DFT results

Q: What does HSEsol give for a neutral La vacancy in a sheet of LaHI2 (64-atom cell) (remark: doubtful: differences from other cells or methods may come from unequal k-meshes, smearings or other settings)?
A: The largest spin moment on one atom is 0.274 μB.

Q: What does PBEsol give for the (110) surface of YLuS3 [Cmcm] (14.3 Å film)?
A: The ionization potential is 5.30 eV.

Task: estimate the LAK result for In substituting for Pb in AgPb2ClBr4 [C2/m] (1 in 6).
Answer: net spin moment of the cell 1 μB and largest spin moment on one atom 0.357 μB

Task: estimate the HSE06 result for US2O9 [P-1] (remark: doubtful: it includes the strain energy of another functional's geometry).
Answer: energy of formation -1.97 eV per atom

Q: What does SevenNet-0 (machine-learned potential) give for AlLiSiGeO6 [P2, monoclinic]?
A: The volume is 14.2 Å³ per atom.

Task: estimate the HSE06 result for Ni5O8 (100) [C2/m, monoclinic] (4.5 Å slab) (remark: not the ground state).
Answer: electron affinity 4.27 eV

Task: estimate the WC result for W substituting for Ti (site 1 of 2) in Ti2NbMo3N6 [R3] (1 in 8).
Answer: density of states within about 0.4 eV of the Fermi level 0.362 states/eV per atom

Q: What does HSE06+D3(BJ) give for AgCu3N4C4O4 [P-1, triclinic]?
A: The onset of strong absorption (10 per μm) is 3.857 eV, the reflectance at 589 nm is 14.03 %, the refractive index at 589 nm is 2.197, the extinction coefficient at 589 nm is 0.000, the refractive index at 193 nm is 1.752 and the extinction coefficient at 193 nm is 1.550.

In the lab, NiLa2Ba2Te2O12 (R-3) shows a = 5.681 Å (295 K, powder X-ray diffraction).
Q: What does r2SCAN give for NiLa2Ba2Te2O12 [R-3, rhombohedral]?
A: The lattice constant a is 5.697 Å and the lattice constant c is 27.68 Å.

Q: What does HSE12 give for Ta substituting for Po in PoSbBr [P3m1] (1 in 9)?
A: The net spin moment of the cell is 1 μB and the largest spin moment on one atom is 0.678 μB.

Task: estimate the r2SCAN+SOC result for Al4Ta2Zr (101) [I4/mmm, tetragonal] (4.2 Å slab).
Answer: work function 4.54 eV

Task: estimate the HSE06 result for La6C2N (010) [C2/m, monoclinic] (7.3 Å slab).
Answer: density of states within about 0.2 eV of the Fermi level 0.595 states/eV per atom

Q: What does rev-vdW-DF2 give for the (110) surface of Cd2HgTe3 [Cmc21] (13.8 Å film) (remark: doubtful: it includes the strain energy of another functional's geometry)?
A: The surface energy is 0.24 J/m².

Q: What does WC give for ZnAuPd2 [Fm-3m, cubic]?
A: The density of states within about 0.2 eV of the Fermi level is 0.264 states/eV per atom and the mean Fermi velocity is 7.642 10⁵ m/s.

Q: What does rMS-RPBEl give for Cs2GeF2Cl4 [I4/mmm] (remark: doubtful: it includes the strain energy of another functional's geometry)?
A: The energy of formation is -1.77 eV per atom.

Task: estimate the LDA result for the (100) surface of TiGeO4 [I-4m2] (9.3 Å film).
Answer: ionization potential 7.25 eV

Q: What does r2SCAN give for InGa4As4Sb [Imm2]?
A: The lattice constant a is 4.129 Å, the lattice constant b is 4.130 Å and the lattice constant c is 29.34 Å.

Q: What does EAM (force field) give for TaTi8 (110) [I4/mmm, tetragonal] (6.1 Å slab)?
A: The surface energy is 1.28 J/m².

Q: What does PBEsol give for the (010) surface of W4Mo4Cr [Fmmm] (9.3 Å film)?
A: The work function is 4.39 eV.

Task: estimate the vdW-DF3-opt1 result for Ga2Mo2Hf (100) [P4/mbm, tetragonal] (10.3 Å slab) (remark: doubtful: it includes the strain energy of another functional's geometry).
Answer: surface energy 2.73 J/m²

Task: estimate the r2SCAN result for the (110) surface of In2PAs [P4/mmm] (8.3 Å film).
Answer: work function 4.84 eV

Q: What does GW (G0W0@r2SCAN) give for a neutral Zn vacancy in LiZn2GaO4 [I-42m] (32-atom cell)?
A: The calculated gap between filled and empty levels is 1.729 eV.

Task: estimate the sX-LDA result for the (001) surface of Rb2MoO2S2 [C2/c] (4.2 Å film).
Answer: calculated band gap 3.18 eV

Q: What does HSEsol give for AgAuMn (100) [I4mm, tetragonal] (8.3 Å slab)?
A: The net moment is 1.54 μB per atom.